Calculations on HfMoN$_2$ (P$\bar{6}$m2, No. 187) with PBE yield a lattice parameter along the a axis of 3.638 Å, a unit-cell parameter c of 4.439 Å, a density ρ of 9.872 g/cm3, a ⟨d$_{NN}$⟩ of 2.100 Å and a separation of the closest pair of atoms of 2.100 Å.

With PBE, we obtain for a B dopant on a Si site (site 4 of 7) in ordered Sn$_{0.2}$Ge$_{0.1}$Si$_{0.7}$ (Cm, No. 8) (with 14.3% boron) a lattice parameter along the a axis of 20.49 Å, a b lattice parameter of 3.848 Å, a unit-cell parameter c of 5.658 Å, a doped-site bond distance d$_{avg}$, averaged over the 4 nearest neighbours of 2.185 Å and a change in cell volume per atom of -8.350 %.

Calculations on ZrCuSi$_2$ (P4/nmm, No. 129) with PBEsol yield a lattice parameter along the a axis of 3.674 Å and a unit-cell parameter c of 8.968 Å.

Calculations on Ca$_3$PI$_3$ (I4$_1$32, No. 214) with r²SCAN yield a lattice parameter along the a axis of 12.39 Å. In the lab, it shows a = 12.315 Å (diffraction).

With rev-vdW-DF2, we obtain for SnPtS$_2$Se$_2$ (P3m1, No. 156) a lattice parameter along the a axis of 3.722 Å and a unit-cell parameter c of 11.05 Å.

With r²SCAN, we obtain for B$_5$P$_3$As$_2$ (R3m, No. 160) a lattice parameter along the a axis of 3.278 Å and a unit-cell parameter c of 40.15 Å.

Calculations on tungsten sulfoselenide (P$\bar{3}$m1, No. 164) with PBE+D3(BJ) yield a lattice parameter along the a axis of 3.215 Å, a unit-cell parameter c of 12.47 Å, a density ρ of 8.769 g/cm3, a ⟨d$_{NN}$⟩ of 2.452 Å and an avg. interlayer spacing of 6.237 Å.

Calculations on an I dopant on a Te site in cinnabar mercury telluride (P3$_1$21, No. 152) (site fraction 1/12) with PBEsol yield a lattice parameter along the a axis of 4.480 Å, a unit-cell parameter c of 10.36 Å, a doped-site bond distance d$_{avg}$, averaged over the 4 nearest neighbours of 3.189 Å and a change in cell volume per atom of 0.117 %.

With PBEsol, we obtain for CoPt$_2$Ni (Cmmm, No. 65) a lattice parameter along the a axis of 5.345 Å, a b lattice parameter of 14.46 Å and a unit-cell parameter c of 2.672 Å.

With PBE, we obtain for TiWN (P3m1, No. 156) a lattice parameter along the a axis of 3.005 Å, a unit-cell parameter c of 4.703 Å, a density ρ of 11.10 g/cm3, a ⟨d$_{NN}$⟩ of 2.094 Å and a separation of the closest pair of atoms of 2.075 Å.

Calculations on HfVN2 (P-6m2) with PBEsol yield a lattice parameter along the a axis of 2.935 Å, a unit-cell parameter c of 5.305 Å, a density ρ of 10.80 g/cm3, a ⟨d$_{NN}$⟩ of 2.122 Å and a separation of the closest pair of atoms of 2.090 Å.

Calculations on S substituting for Se in ZrSiSe (P4/nmm) (1 in 8) with PBEsol yield a lattice parameter along the a axis of 3.581 Å, a unit-cell parameter c of 8.321 Å, a doped-site bond distance d$_{avg}$, averaged over the 4 nearest neighbours of 2.661 Å and a change in cell volume per atom of -0.915 %.

With PBEsol, we obtain for YInTeSe (R3m, No. 160) a lattice parameter along the a axis of 4.192 Å, a unit-cell parameter c of 23.34 Å, a density ρ of 5.754 g/cm3, a ⟨d$_{NN}$⟩ of 3.009 Å and a separation of the closest pair of atoms of 2.853 Å.

With PBEsol, we obtain for Ga substituting for Zn in ZnSiN2 (R-3m) (1 in 7) a lattice parameter along the a axis of 2.836 Å, a unit-cell parameter c of 14.94 Å, a doped-site bond distance d$_{avg}$, averaged over the 6 nearest neighbours of 2.197 Å and a change in cell volume per atom of 1.336 %.

With PBEsol, we obtain for CuPt-ordered InP$_{0.5}$As$_{0.5}$ a lattice parameter along the a axis of 4.231 Å and a unit-cell parameter c of 20.74 Å.

Calculations on zinc-blende ZnO with PBE yield a lattice parameter along the a axis of 4.617 Å. When it is measured, a = 4.463 Å (zinc blende).

Calculations on copper(I) chloride-IV with LDA yield a lattice parameter along the a axis of 6.342 Å.

Calculations on a Cl dopant on a S site in ordered MgSe$_{0.75}$S$_{0.25}$ (Pm$\bar{3}$m, No. 221) (site fraction 1/4) with PBE yield a lattice parameter along the a axis of 5.471 Å, a doped-site bond distance d$_{avg}$, averaged over the 6 nearest neighbours of 2.907 Å and a change in cell volume per atom of 1.808 %.

With r²SCAN, we obtain for Ni3Cu3Sn2 (Pm) a lattice parameter along the a axis of 4.600 Å, a b lattice parameter of 4.284 Å, a unit-cell parameter c of 5.349 Å and a conventional-cell β of 90.69 °.

Calculations on a Sc dopant on a Ge site (6-fold site) in spinel germanium nitride (site fraction 1/12) with PBEsol yield a lattice parameter along the a axis of 8.304 Å, a doped-site bond distance d$_{avg}$, averaged over the 6 nearest neighbours of 2.119 Å and a change in cell volume per atom of 2.053 %.

With r²SCAN, we obtain for In substituting for Ge (site 6 of 11) in Ge11Si3 (P1) (1 in 22) a lattice parameter along the a axis of 3.966 Å, a b lattice parameter of 6.919 Å, a unit-cell parameter c of 12.05 Å, a doped-site bond distance d$_{avg}$, averaged over the 4 nearest neighbours of 2.590 Å and a change in cell volume per atom of 1.632 %.

Calculations on an O dopant on a N site (site 4 of 5) in ordered Ga$_{0.6}$Al$_{0.4}$N (Cm, No. 8) (with 20% oxygen) with PBEsol yield a lattice parameter along the a axis of 10.52 Å, a b lattice parameter of 3.129 Å, a unit-cell parameter c of 8.096 Å, a doped-site bond distance d$_{avg}$, averaged over the 4 nearest neighbours of 2.065 Å and a change in cell volume per atom of 4.109 %.

Calculations on an Ag dopant on an Au site in η-AuSn$_4$ (Ccce, No. 68) (with 25% silver) with PBE yield a lattice parameter along the a axis of 6.731 Å, a b lattice parameter of 11.76 Å, a unit-cell parameter c of 6.630 Å, a doped-site bond distance d$_{avg}$, averaged over the 8 nearest neighbours of 2.935 Å and a change in cell volume per atom of 0.316 %.

With r²SCAN, we obtain for a N dopant on a C site in zirconium carbosulfide MAX phase (P6$_3$/mmc, No. 194) (site fraction 1/8) a lattice parameter along the a axis of 3.425 Å, a unit-cell parameter c of 12.16 Å, a doped-site bond distance d$_{avg}$, averaged over the 6 nearest neighbours of 2.322 Å and a change in cell volume per atom of -0.441 %.

Calculations on In$_3$Ga$_2$P$_2$As$_3$ (R3m, No. 160) with r²SCAN yield a lattice parameter along the a axis of 4.134 Å and a unit-cell parameter c of 50.90 Å.

With r²SCAN, we obtain for a Ta dopant on a Ti site in BST50 (Amm2, No. 38) (site fraction 1/6) a lattice parameter along the a axis of 7.954 Å, a b lattice parameter of 5.625 Å, a unit-cell parameter c of 5.624 Å, a doped-site bond distance d$_{avg}$, averaged over the 6 nearest neighbours of 1.989 Å and a change in cell volume per atom of 1.011 %.

With PBE, we obtain for Ag2CuSn (Pmm2) a lattice parameter along the a axis of 4.718 Å, a b lattice parameter of 5.988 Å and a unit-cell parameter c of 5.074 Å.

With PBEsol, we obtain for sodium trivanadate (P2$_1$/m, No. 11) a lattice parameter along the a axis of 7.337 Å, a b lattice parameter of 3.564 Å, a unit-cell parameter c of 12.07 Å and a conventional-cell β of 107.6 °. In experiments on it, b = 3.61, c = 7.345 Å (powder X-ray diffraction, on the paper's own axes).

Calculations on CdHg2STe2 (P3m1) with PBE yield a lattice parameter along the a axis of 4.531 Å, a unit-cell parameter c of 11.12 Å, a density ρ of 6.723 g/cm3, a ⟨d$_{NN}$⟩ of 2.733 Å and a separation of the closest pair of atoms of 2.606 Å.

With PBE, we obtain for a (001) film of nickel monosilicide (film thickness ~11 Å) a lattice parameter along the a axis of 4.518 Å, a b lattice parameter of 4.518 Å, a ⟨d$_{NN}$⟩ of 2.335 Å and a z$_{max}$ − z$_{min}$ of the atomic positions of 9.976 Å.

Calculations on lanthanum aluminate (Imma, No. 74) with PBEsol yield a lattice parameter along the a axis of 5.339 Å, a b lattice parameter of 7.540 Å and a unit-cell parameter c of 5.363 Å.

Calculations on a P dopant on an As site (site 1 of 4) in NbMo$_3$As$_4$ (Pm, No. 6) (biaxially strained by -1% in the ordered crystal's own (001) plane, 1 out of 16) with PBEsol yield a lattice parameter along the a axis of 5.927 Å, a b lattice parameter of 3.344 Å, a unit-cell parameter c of 6.470 Å, a doped-site bond distance d$_{avg}$, averaged over the 8 nearest neighbours of 2.623 Å and a change in cell volume per atom of -0.358 %.